First-principles data

r²SCAN predicts that Ag2GeS3 (Cmc2_1, orthorhombic) (-3.6% uniaxial strain along [010]) has an energy relative to the unstrained cell of 3.896 meV/atom and a uniaxial stress, positive in tension of -1.517 GPa.
HSE06 predicts that ordered Mo0.5W0.5C (P-6m2, hexagonal) has an energy of formation of -0.20 eV/atom.
r²SCAN gives TiBiF6 (R-3, rhombohedral) (-0.75% uniaxial strain along [0001]) a lattice constant a of 5.372 Å, a lattice constant c of 14.90 Å, a density of 4.960 g/cm³, a mean distance to the nearest neighbour of 2.012 Å, a shortest distance from Bi to its first shell of neighbours of 2.278 Å and a longest distance from Bi to its first shell of neighbours of 2.278 Å.
PBEsol+D3 gives Cu5SnSi (P4/mmm) (remark: doubtful: it includes the strain energy of another functional's geometry) an energy of formation of -0.01 eV/atom.
MEAM (force field) gives NiCo2Fe9 (P4/mmm, tetragonal) an elastic constant C44 of 130.3 GPa, a Poisson's ratio (Hill average) of 0.331, a longitudinal speed of sound in a polycrystal of 5.946 km/s, a transverse speed of sound in a polycrystal of 2.988 km/s and an elastic Debye temperature of 440.2 K.
B3LYP predicts that Ba4As2O (I4mm, tetragonal) has a calculated smallest direct gap of 1.730 eV.
PET-OMat-S (machine-learned potential) gives IrCr5 (P4/mmm, tetragonal) (-3% biaxial strain in the (100) plane, other dimensions held) an energy relative to the unstrained cell of 39.16 meV/atom and a mean in-plane stress, positive in tension of -18.93 GPa.
GGA-PBEsol predicts that GaCoRuTa (F-43m, cubic) has an orbital moment of the most magnetic element of 0.037 μB.
MACE-MPA-0 (machine-learned potential) predicts that Mo3Al (Immm, orthorhombic) has a volume of 15.5 Å³/atom.
HISS+SOC predicts that Ti3Te4 (R-3) (+2% biaxial strain in the (0001) plane, other dimensions held) has an energy relative to the unstrained cell of 5.430 meV/atom and a mean in-plane stress, positive in tension of 1.440 GPa.
vdW-DF3-opt2 gives Ti3Ga2 (P4/mbm) (remark: doubtful: it includes the strain energy of another functional's geometry) an energy of formation of -0.41 eV/atom.
rVV10 predicts that C16H12N8Se2 (P-1, triclinic) (at 4.5 GPa) has a calculated smallest direct gap of 1.670 eV.
r²SCAN gives Mo2Y5O12 (C2/m, monoclinic) a lattice constant a of 12.26 Å, a lattice constant b of 5.716 Å, a lattice constant c of 7.517 Å, a density of 5.492 g/cm³, a mean distance to the nearest neighbour of 2.110 Å and a β of the conventional cell of 108.1 °. Experiment gives it a = 12.238, b = 5.718, c = 7.484 Å (single crystal, single-crystal X-ray diffraction, on the paper's own axes).
r2SCAN+D3(BJ) predicts that C6Cl6 (P21/c) has a volume of 18.3 Å³/atom.
r²SCAN gives MnRuGe (P63/mmc) (on the lattice of MnCoGe) a density of states within about 0.2 eV of the Fermi level of 0.429 states/eV per atom, a spin polarisation near the Fermi level of 22.40 % and a largest spin moment on one atom of 3.573 μB.
PET-OMat-S (machine-learned potential) gives ordered Nb0.8Ta0.2C (I4/m, tetragonal) (remark: without LO-TO splitting) a top optical phonon of 590 cm-1.